| Compound | Space group | experiment | Theory | Theoretical direct gap Eg^dir [eV] | Theoretical E_gap with SO coupling [eV] | ρ_calc [g/cc] | Energy relative to the most stable decomposition products [meV/atom] |
|---|---|---|---|---|---|---|---|
| CsBe2(BO3)F2 | R32 | optical gap = 8.23 eV (UV absorption edge) | r2SCANh | 7.57 | 7.55 | 3.37 | -28 |